First-principles data

triclinic IrTe2 (P-1) by r2SCAN+rVV10 → calculated band gap E<sub>g</sub> 0.00 eV; vs observed: IrTe2 (C2/m): band gap = 0 eV (a metal, no gap)